Simulation summary

compound & symmetry & case & method & remark & result & experiment \\
\hline
NbRuO₄ & Cmmm & +2.4% [010] uniaxial strain & PBEsol & - & theoretical band-gap energy 0.0 eV & - \\
CrPSe₄ & - & two-dimensional crystal, +3% in-plane biaxial strain & HSE06 & - & magnetization M 0.5 μB/atom & - \\
ZnHgCdSe₃ & P3m1 & - & PBE & - & K_0 47 GPa & - \\
Sc₂SnSe₄ & - & two-dimensional crystal & rev-vdW-DF2 & doubtful & ionization potential (IP) 5.5 eV & - \\
PbTe & P6₃/mmc & - & MACE-MPA-0 (machine-learned potential) & - & ΔE relative to the B1 phase 88.50 meV atom⁻¹ & - \\
ZrSrO₃ & Pm-3m & in the unit cell of SrTiO₃ & HSE06 & - & theoretical band-gap energy 5.3 eV & - \\
TiMoN₂ & R-3m & - & PBE & - & lowest zone-centre optic mode frequency (negative when imaginary) 124.5 cm-1 & - \\
PtK₂C₂ & P-3m1 & - & r2SCAN & - & mean atomic volume 24 Å^3/atom & - \\
rhombohedral TiBaO₃ & - & -1% (0001) biaxial strain & GW (G0W0@PBEsol) & - & theoretical band-gap energy 4.2 eV & unstrained TiBaO3 (P4mm): band gap 3.1 eV (powder, diffuse reflectance) \\
hcp Hf & - & at a pressure of 3 GPa & r2SCAN & - & mean density of states in a window of roughly ±0.2 eV centred on E_F 0.660 states/eV per atom; average band velocity magnitude at E_F 4.274 10⁵ m/s & - \\
Sb₂Se₃ & Pnma & -1.5% [001] uniaxial strain & PBE+D3(BJ) & doubtful: the k-points may have missed a band edge, or a crossing of bands & conduction-band effective mass 0.22 m₀ & unstrained Sb2Se3 (Pnma): electron mass 2.2 m_e \\
HfTi₂O₅ & Cm & +1.2% (001) biaxial strain & GFN1-xTB (tight binding) & - & mean atomic volume 11 Å^3/atom & - \\
β-HgAg₂I₄ & - & ε_biax = +2.4% in the (001) plane, all other strains zero & PBE+D3(BJ) & - & theoretical band-gap energy 1.2 eV & HgAg2I4 (I-4): band gap 2.45 eV (nanostructure, diffuse reflectance) \\
W3MoSe8 & P-6m2 & at 2 GPa & GFN1-xTB (tight binding) & - & theoretical band-gap energy 1.0 eV & - \\
Mo2S3Se & - & sheet, +1.5% uniaxial strain along a shortest lattice vector & r2SCAN & doubtful & electron affinity 4.2 eV & - \\
SnGeC₁₄ & P-4m2 & - & PBE & - & lowest zone-centre optic mode frequency (negative when imaginary) 219.0 cm-1; relative permittivity ε_r (electronic contribution, averaged over directions) 7.128 & - \\